Simulation summary

As measured, unstrained La3Ni4Ga2 (C2/m) has a volume of 19.89 Å³/atom (diffraction). Calculations on monoclinic La3Ni4Ga2 (#12) (biaxial ε_∥ = +0.8%, (100) plane) with PBEsol yield a volume of 19.0 Å³/atom.

With GFN1-xTB (tight binding), we obtain for tetragonal Cu8Ge (#139) (P = 20 GPa) a volume of 11.9 Å³/atom.

With r2SCAN, we obtain for anti-ThCr2Si2-type Gd2BiO2 (biaxial ε_∥ = -2%, (001) plane) a volume of 20.3 Å³/atom.

Calculations on rhombohedral ZrSHCl (#160) with r2SCAN+D3(BJ) yield a volume of 16.9 Å³/atom.

With PBEsol, we obtain for FeRh5Ni2 (I4/mmm) a volume of 12.7 Å³/atom.

With PBEsol, we obtain for hexagonal ScV2 (#191) (biaxial ε_∥ = +1%, (0001) plane) a volume of 16.1 Å³/atom.

Calculations on Cd3Hg2ZnTe6 (P3m1) with r2SCAN yield a volume of 34.1 Å³/atom.

Calculations on orthorhombic GaB4P4Sb (#44) with vdW-DF3-opt2 yield a volume of 14.5 Å³/atom.

Calculations on monoclinic Y5O7 (#12) with PET-OMat-S (machine-learned potential) yield a volume of 13.8 Å³/atom.

Calculations on tetragonal MnNi2As (#123) (biaxial ε_∥ = -1.6%, (001) plane) with PBEsol yield a volume of 11.4 Å³/atom.

With rVV10, we obtain for triclinic C6H12AgN2O8 (#2) (P = 2 GPa) a volume of 8.5 Å³/atom.

With PBEsol, we obtain for tetragonal Ti2MnFeIr2Al2 (#115) a volume of 13.1 Å³/atom.